DFT results

MACE-MPA-0 (machine-learned potential) predicts that B₃Sb₂As (space group Imm2) (-1.5% biaxial strain in the (001) plane) has a volume of 16.6 Å³ per atom.
PBE gives hexagonal gallium(III) nitride (at 10 GPa) a change in volume of -5.090 %.
PBE predicts that FeRuSc₂O₆ (space group R3) (remark: doubtful: it includes the strain energy of another functional's geometry) has a formation energy of -2.23 eV per atom.
r2SCAN gives Hf₂BiKO₆ (space group Fm3̄m) (remark: doubtful: it includes the strain energy of another functional's geometry) an energy relative to the Amm2 structure of 165.2 meV/atom.
r2SCAN gives germanium carbide (space group Pm) (-1% uniaxial strain along [100]) a density of states within about 0.4 eV of the Fermi level of 0.190 states/eV per atom, an energy relative to the unstrained cell of 0.940 meV/atom and a uniaxial stress, positive in tension of -2.230 GPa.
WC gives cesium (space group P6₃/mmc) a density of states within about 0.2 eV of the Fermi level of 1.244 states/eV per atom and a mean Fermi velocity of 5.324 10⁵ m/s.
LDA predicts that cupric iodide (space group P4/mmm) has a volume of 36.8 Å³ per atom.
Experimentally, CeVO3 (Pm-3m) has a volume of 11.86 Å³/atom (diffraction). TPSS predicts that cerium(III) vanadium(III) oxide (space group Pm3̄m) (remark: doubtful) has a volume of 11.6 Å³ per atom.
In the lab, unstrained GaSe (P63/mmc) shows a smallest direct gap of 1.97 eV (powder, diffuse reflectance). PBE+D4 predicts that gallium(II) selenide (space group P6₃/mmc) (on the lattice of GaS) has a calculated smallest direct gap of 1.675 eV.
When unstrained Si3N4 (P31c) is measured, the optical gap is 5.6 eV (powder, diffuse reflectance edge). HSE06@PBE gives alpha-Si3N4 (space group P31c) (+0.8% biaxial strain in the (10-10) plane) a calculated smallest direct gap of 6.186 eV.
PBEsol predicts that WSeO₆ (space group P4/mmm) (on the lattice of WMoO6) has a mean distance to the nearest neighbour of 1.896 Å and a mean distance from the Se site to its 6 nearest neighbours of 1.896 Å.
PBE+U gives MnCdSeTe (space group R3m) (+1% uniaxial strain along [0001]) (remark: not the ground state) a hole mass (harmonic mean over directions) of 0.185 m_e and a largest spin moment on one atom of 4.585 μB.